First-principles data

AlBr4Tl (C2/m, monoclinic), 2D form, number of layers: 1; rev-vdW-DF2; formation enthalpy: -1.13 eV atom⁻¹
Al6Co2RhRu3 (Cmmm, orthorhombic); DFT (PBEsol); formation enthalpy: -0.70 eV atom⁻¹
CsCl-type LiAg (Pm-3m); PET-MAD-S 1.6 (machine-learned potential); formation enthalpy: -0.17 eV atom⁻¹
Ga2NP (P3m1, trigonal); MACE-MPA-0 (machine-learned potential); formation enthalpy: -0.21 eV atom⁻¹
In3NP2 (Pm, monoclinic); DFT (PBEsol); formation enthalpy: -0.04 eV atom⁻¹
SnPtS2Se2 (P2/m); r2SCAN+D3(BJ); formation enthalpy: -0.51 eV atom⁻¹
InN4Sc3 (R-3m, rhombohedral); PET-OMAD-S (machine-learned potential); formation enthalpy: -1.51 eV atom⁻¹
N4NbTi3 (P4/mmm, tetragonal); DFT (PBEsol) (remark: doubtful: it includes the strain energy of another functional's geometry); formation enthalpy: -1.97 eV atom⁻¹
GeO8Si2Sn (P1, triclinic); DFT (PBEsol); formation enthalpy: -2.17 eV atom⁻¹
MoTe4W (Cm, monoclinic); AM05 (remark: doubtful: it includes the strain energy of another functional's geometry); formation enthalpy: -0.09 eV atom⁻¹
YIn2N3 (Immm); vdW-DF-C09; formation enthalpy: -0.80 eV atom⁻¹
Ca3Si8Sr (C222, orthorhombic); PET-OMAD-S (machine-learned potential); formation enthalpy: -0.43 eV atom⁻¹
ditantalum nitride (P-31m, trigonal); DFT (PBEsol); formation enthalpy: -1.05 eV atom⁻¹; vs measured: formation enthalpy -0.9352 eV/atom (298.15 K, combustion bomb calorimetry)
AsO6PbSb (P312, trigonal); DFT (PBEsol); formation enthalpy: -1.44 eV atom⁻¹
tantalum monosulfide (P-6m2, hexagonal); BLYP (remark: doubtful: it includes the strain energy of another functional's geometry); formation enthalpy: -0.55 eV atom⁻¹
MoSeTe (P63mc, hexagonal); PBE+D3(BJ); formation enthalpy: -0.45 eV atom⁻¹
Ba2OPbSr (P4/mmm, tetragonal); DFT (PBEsol); formation enthalpy: -1.44 eV atom⁻¹
GeO6Te2 (P21/c, monoclinic); DFT (PBEsol); formation enthalpy: -1.34 eV atom⁻¹
AgBr4In (P21/c, monoclinic); r2SCAN+D3(BJ) (remark: doubtful: it includes the strain energy of another functional's geometry); formation enthalpy: -0.97 eV atom⁻¹
Mg2SSe (P4/mmm, tetragonal); DFT (PBEsol); formation enthalpy: -1.36 eV atom⁻¹
InGaTe2 (P-6m2); rev-vdW-DF2; formation enthalpy: -0.29 eV atom⁻¹
Mg3Sn (Cmmm, orthorhombic); DFT (PBEsol); formation enthalpy: -0.12 eV atom⁻¹
Sn2CdSeTe2 (P21/m); DFT-LDA (remark: doubtful: it includes the strain energy of another functional's geometry); formation enthalpy: -0.26 eV atom⁻¹
CdS2Se2Zn3 (Pm, monoclinic); DFT (PBEsol); formation enthalpy: -0.68 eV atom⁻¹